{"compound": "Au4 Ti1", "space_group": "I4/m", "system": "ε_[110] = -3%, uniaxial", "method": "EAM (force field)", "atomic volume [Å3/atom]": 17.4}
{"compound": "Hg1 Pb1 Te2", "space_group": "C2/m", "method": "MACE-MPA-0 (machine-learned potential)", "lowest optical phonon frequency at Γ (imaginary shown as negative) [cm-1]": -34.35}
{"compound": "Na2CO3", "space_group": "P63/mmc", "method": "AM05", "calculated band gap [eV]": 3.35}
{"compound": "B6P3AsSb2", "space_group": "P3m1", "method": "LMBJ", "hole effective mass mh* harmonically averaged over directions [mₑ]": 0.314}
{"compound": "Cs2 F1 Nb1 O3", "space_group": "I4mm", "method": "HSE06", "calculated band gap [eV]": 2.93}
{"compound": "Ba1 Mg1 O6 Ta1 Y1", "space_group": "F-43m", "method": "r2SCAN", "electron effective mass m* [mₑ]": 0.73}
{"compound": "LuRu", "space_group": "Pm-3m", "method": "rSCAN", "DOS near EF (about ±0.2 eV) [states/eV per atom]": 0.883, "mean magnitude of the group velocity on the Fermi surface [10⁵ m/s]": 5.606}
{"compound": "Ge6 V1 Zr2", "space_group": "C222", "method": "PBEsol", "compression modulus [GPa]": 130}
{"compound": "Hf1 Ru6 Sn1", "space_group": "P4/mmm", "method": "r2SCAN", "DOS near EF (about ±0.2 eV) [states/eV per atom]": 1.293}
{"compound": "Ag3 Cl5", "space_group": "C2/m", "system": "ε_[010] = +2%, uniaxial", "method": "vdW-DF2", "calculated band gap [eV]": 0.00}
{"compound": "Pt7 Ta1", "space_group": "I4/mmm", "method": "GFN1-xTB (tight binding)", "remark": "without LO-TO splitting", "highest optical phonon frequency at Γ [cm-1]": 164}
{"compound": "simple cubic P", "method": "r2SCAN+D3(BJ)", "compression modulus [GPa]": 129, "observed": "bulk modulus = 95 GPa (simple cubic, powder, high-pressure phase, extrapolated to zero pressure, diamond anvil XRD)"}
{"compound": "Pd1 Sc2 Si2", "space_group": "C2/m", "system": "[001] axis strained by +2.4%, remaining dimensions unchanged", "method": "HSE06", "calculated band gap [eV]": 0.00}
{"compound": "Al2 Ge2 S5", "space_group": "P-3m1", "system": "in the unit cell of Ge2Ga2S5", "method": "HSE03", "remark": "doubtful: so small a gap may close between the k-points", "calculated band gap [eV]": 0.05}
{"compound": "Bi1 Nb1 O4", "space_group": "Cmc2_1", "system": "ε_[010] = -1%, uniaxial", "method": "r2SCAN", "remark": "doubtful: the result may have an error that comes from the set-up or the analysis", "electron effective mass m* [mₑ]": 0.85}
{"compound": "MnAg10", "space_group": "C2/m", "system": "on the lattice of MnPd10", "method": "PBEsol", "magnetic moment [Bohr magnetons per atom]": 0.35}
{"compound": "Bi1 Cu1 Fe1", "space_group": "P4/nmm", "method": "PET-OMat-S (machine-learned potential)", "second-order elastic constant C44 [GPa]": 34.53, "Poisson's ratio νH in the Hill approximation": 0.330, "polycrystalline longitudinal sound velocity [km/s]": 3.213, "vt (polycrystal) [km/s]": 1.619, "Debye temperature from elastic constants [K]": 206.9}
{"compound": "Ca1 Cl4 Pd1", "space_group": "I4/mcm", "method": "MACE-MPA-0 (machine-learned potential)", "E_form [eV/atom]": -1.49}
{"compound": "tetragonal BiOBr", "space_group": "P4/nmm", "system": "-4.5% biaxial strain in the (001) plane, other dimensions held", "method": "PET-OMAD-S+D3(BJ) (machine-learned potential)", "remark": "doubtful: it relaxed to a cell whose proportions differ from the given one's by over 8%", "elastic strain energy [meV/atom]": 56.09, "average in-plane stress (tensile positive) [GPa]": -11.46}
{"compound": "Co2Ag2Sn3", "space_group": "Amm2", "method": "PBEsol", "E_form [eV/atom]": 0.22}
{"compound": "Cu3 N1 S4", "space_group": "I-42m", "method": "PET-OMat-S (machine-learned potential)", "lowest optical phonon frequency at Γ (imaginary shown as negative) [cm-1]": 43.07}
{"compound": "As5 Ce1", "space_group": "P2_1/m", "system": "under 3 GPa", "method": "PBEsol+SOC", "magnetic moment [Bohr magnetons per atom]": 0.04}
{"compound": "Ag1 Au1 Pd2 W2", "space_group": "Imma", "method": "LDA", "remark": "doubtful: it includes the strain energy of another functional's geometry", "E_form [eV/atom]": -0.03}
{"compound": "Mg1 O6 Sb2", "space_group": "P-31m", "method": "PBEsol", "E_form [eV/atom]": -1.75, "observed": "Mg1 O6 Sb2 (P42/mnm): formation enthalpy = -1733 kJ/mol (at 298 K, from the Gibbs energy and entropy)"}
{"compound": "D03 Fe3Ge", "method": "LDA", "DOS near EF (about ±0.2 eV) [states/eV per atom]": 0.910, "mean magnitude of the group velocity on the Fermi surface [10⁵ m/s]": 2.252, "spin polarization ratio near the Fermi energy [%]": -3.69, "maximum atom-resolved spin moment [μB]": 2.437, "observed": "Fe3Ge (Pm-3m): ordered moment = 2.2 μB (for Fe, by magnetisation measurements)"}
{"compound": "TiIrCo4", "space_group": "F-43m", "system": "+1.2% uniaxial strain along [001]", "method": "MS-B86bl", "remark": "doubtful", "magnetic moment [Bohr magnetons per atom]": 1.03}
{"compound": "Hf2ZrTiSe8", "space_group": "P2", "system": "-0.8% biaxial strain in the (100) plane", "method": "r2SCAN+D3(BJ)", "elastic strain energy [meV/atom]": 1.625, "average in-plane stress (tensile positive) [GPa]": -1.227}
{"compound": "sillenite Bi12ZrO20", "method": "r2SCAN", "electron effective mass m* [mₑ]": 0.53}
{"compound": "Ag3BiSe4", "space_group": "I-42m", "method": "vdW-DF3-opt2", "remark": "doubtful: it includes the strain energy of another functional's geometry", "relative total energy (Pc phase taken as zero) [meV/atom]": -19.47}
{"compound": "K1 La1 O6 Zr2", "space_group": "C2/m", "method": "SevenNet-l3i5+D3(BJ) (machine-learned potential)", "remark": "without LO-TO splitting", "highest optical phonon frequency at Γ [cm-1]": 753}
{"compound": "O8 S1 Se1 Te2", "space_group": "Cm", "method": "evGW0@r2SCAN", "calculated Eg (direct) [eV]": 4.944}
{"compound": "Co1 Pt7", "space_group": "I4/mmm", "method": "vdW-DF2", "remark": "doubtful: it includes the strain energy of another functional's geometry", "E_form [eV/atom]": 0.18}